{"compound": "InGaN₂", "space_group": "P3m1", "system": "-0.5% uniaxial strain along [0001]", "method": "DFT-PBE", "theoretical band-gap energy [eV]": 0.16, "measured": "In0.5Ga0.5N (alloy, wurtzite, P63mc): band gap 1.75 eV (film, 295 K, optical absorption)"}
{"compound": "CuGaTi₂O₆", "space_group": "P4/mmm", "method": "DFT-PBE", "theoretical band-gap energy [eV]": 0.00}
{"compound": "Mg3ZnO4", "space_group": "Cmmm", "method": "RPBE", "theoretical band-gap energy [eV]": 3.06}
{"compound": "In₃GaO₆", "space_group": "R3", "method": "hybrid DFT (HSE06)", "theoretical band-gap energy [eV]": 2.69}
{"compound": "Al₂InGaO₆", "space_group": "P3̄m1", "system": "+1.6% biaxial strain in the (0001) plane, other dimensions held", "method": "HSE06@PBE", "theoretical band-gap energy [eV]": 3.77}
{"compound": "MnCo", "space_group": "Pm3̄m", "system": "+3% biaxial strain in the (111) plane, other dimensions held", "method": "DFT-PBEsol", "theoretical band-gap energy [eV]": 0.00}
{"compound": "ZrMoS₅", "space_group": "Pm", "method": "GFN1-xTB (tight binding)", "theoretical band-gap energy [eV]": 0.23}
{"compound": "MgCd₂S₃", "space_group": "P6₃mc", "system": "at 3 GPa", "method": "TPSS", "theoretical band-gap energy [eV]": 1.94}